According to DFT-PBEsol, Fr4 Na4 Se3 Te1 (I4mm) has a bulk modulus of 18 GPa.
According to DFT (LDA), Al1 O3 Sc1 (Pmc21) has a volume of 9.8 Å³ per atom. As measured, Al1 O3 Sc1 (Pnma) has a volume of 9.30 Å³/atom (293 K, diffraction).